Sb2Ga3P5 (I-4m2, no. 119) by DFT (PBEsol) -> DOS within ~0.2 eV of E_F 0.168 states/eV per atom
PbSnNF, sheet, +2.4% biaxial strain in its plane by WC (remark: doubtful: it relaxed to a cell whose proportions differ from the given one's by over 8%) -> electron work function 4.78 eV
Pd6GeSi2 (P-6, no. 174), uniaxial strain ∥ [0001]: +1% by PBE+SOC -> theoretical band gap E_g 0.00 eV
MoReSSe3 (P3m1, no. 156) by DFT (r2SCAN) (remark: doubtful: it includes the strain energy of another functional's geometry) -> ΔE_f -0.46 eV per atom
InGaAlN3 (P21, no. 4) by DFT (PBEsol) -> theoretical band gap E_g 1.67 eV
Si3Ge3N8 (Pm, no. 6), biaxially strained by -1.5% in the (001) plane by PBE0@PBE -> theoretical band gap E_g 5.73 eV
ScGaN2 (P4/mmm, no. 123), uniaxial strain ∥ [110]: +0.8% by DFT (PBE) -> strain energy per atom 0.546 meV per atom, applied uniaxial stress (σ > 0 for tension) 2.009 GPa
Pb2Si4As3P3, sheet, on the lattice of Si4Ge2As3P3 by HSE06@PBE -> theoretical min. direct gap 1.869 eV
Pb2FeTaO6 (Fm-3m, no. 225) by PBE+U -> largest on-site spin moment 4.320 μ_B; vs experiment: Pb2FeTaO6 (alloy, R3m): ordered moment = 3.08 μB (for Fe, 10 K, neutron powder diffraction)
TiVN2 (Pmm2, no. 25), +2% biaxial strain parallel to (010), zero out-of-plane strain by DFT (r2SCAN) (remark: doubtful) -> strain energy per atom 17.05 meV per atom
Al2Ga6Te3Se3S2 (Pm, no. 6), at a pressure of 3 GPa by PBE+D3(BJ) -> m_h* (harmonic average over directions) 0.235 mₑ
Ag2CoSnS4 (Fmm2, no. 42) by HSEsol -> magnetic moment 0.00 μ_B/atom